First-principles data

We ran vdW-DF3-opt2 on orthorhombic BaCdO4Sn (No. 26) and found that its calculated band gap is 1.45 eV.
We ran HSE06 hybrid DFT on tetragonal Ag2AlPd2 (No. 139) and found that its calculated band gap is 0.00 eV.
We ran DFT-LDA on rhombohedral Hf2Se6Ti (No. 148) and found that its calculated band gap is 0.00 eV.
We ran DFT (PBEsol) on rhombohedral CaMgSe2 (No. 166) and found that its calculated band gap is 2.26 eV.
When Ag3VTe4 (P-43m) is calculated with HISS, the calculated band gap is 1.48 eV.
We ran r2SCAN meta-GGA on cubic TeZn and found that its calculated band gap is 1.79 eV. In experiments on it, the band gap is 2.2 eV (approximate).
We ran r2SCAN meta-GGA on Mg3ZnO4 (P-43m) and found that its calculated band gap is 3.37 eV.
When YIn2GaN4 (Pmm2) is calculated with HSE06 hybrid DFT, the calculated band gap is 1.78 eV.
We ran HISS on MgZrPd2 (I4/mmm) and found that its calculated band gap is 0.00 eV.
We ran PBEsol+SOC on B2 RuV and found that its calculated band gap is 0.00 eV. Experiment gives RuV (Pm-3m) a band gap of 0 eV (CsCl type, a metal, no gap).
We ran HLE16 on trigonal Pb2SSnTe2 (No. 156) and found that its calculated band gap is 1.26 eV.
When orthorhombic AuCaSr2 (No. 38) is calculated with r2SCAN meta-GGA, the calculated band gap is 0.00 eV.
When rhombohedral Al2As2Ga3Sb3 (No. 160) is calculated with HSE06 hybrid DFT, the calculated band gap is 0.89 eV.
We ran AM05 on GaSb-I (sheared by +1.5% between the [110] and [001] axes) and found that its calculated band gap is 0.00 eV. Measurements on unstrained GaSb (zinc blende, F-43m) find a band gap of 0.72 eV (300 K, optical absorption).
When rhombohedral ClCsF6 (No. 166) (under uniaxial strain of -1% in the [11-20] direction) is calculated with r2SCAN meta-GGA, the calculated band gap is 3.49 eV.
When orthorhombic Pb2SSe3Sn2 (No. 25) (under uniaxial strain of -1.5% in the [010] direction) is calculated with WC, the calculated band gap is 0.00 eV.
When LaAlBr6 (Fm-3m) is calculated with DD-RSH-CAM, the calculated band gap is 4.99 eV.
We ran rSCAN on trigonal Al3RhTi2 (No. 156) and found that its calculated band gap is 0.00 eV.
When InAlPSb (P2221) is calculated with revTPSS, the calculated band gap is 0.39 eV.
When CGaMo2 MAX phase (under uniaxial strain of +2% in the [1-100] direction) is calculated with HSE06 hybrid DFT, the calculated band gap is 0.00 eV. When unstrained CGaMo2 (MAX phase, P63/mmc) is measured, the band gap is 0 eV (a metal, no gap).
When orthorhombic Al2AsBi (No. 21) is calculated with TPSSh, the calculated band gap is 1.18 eV.
When CsPbBr3 (Cmcm) (+1.2% biaxial strain in the (010) plane) is calculated with GLLB-SC, the calculated band gap is 4.60 eV.
When hexagonal CaGeInRh3 (No. 187) is calculated with HSE06 hybrid DFT, the calculated band gap is 0.00 eV.
We ran HSE06 hybrid DFT on cubic BiInO2Y6 (No. 225) (+1% strain along [110], no Poisson relaxation) and found that its calculated band gap is 0.00 eV.
When YPd2Al (P63/mmc) (+1.12% shear strain between [11-20] and [1-100]) is calculated with HSE06 hybrid DFT, the calculated band gap is 0.00 eV.
When orthorhombic Cl3FRb2V (No. 71) (under uniaxial strain of +1.6% in the [001] direction) is calculated with PBE0-1/3 (remark: not the ground state), the calculated band gap is 5.22 eV.
When orthorhombic Hf2MoPd (No. 65) is calculated with HSE06 hybrid DFT, the calculated band gap is 0.00 eV.
We ran HSE06 hybrid DFT on trigonal Cd2MgSe6Zn3 (No. 156) and found that its calculated band gap is 1.91 eV.
We ran HSE06 hybrid DFT on orthorhombic In4Rh3 (No. 65) and found that its calculated band gap is 0.00 eV.
We ran HSE06 hybrid DFT on TiZn2 (P-62m) (on the lattice of ScZn2) and found that its calculated band gap is 0.00 eV.
We ran vdW-DF3-opt2 on Y2RhPd (Fm-3m) and found that its calculated band gap is 0.00 eV.
We ran HSE06 hybrid DFT on tetragonal In2NiPd (No. 123) and found that its calculated band gap is 0.00 eV.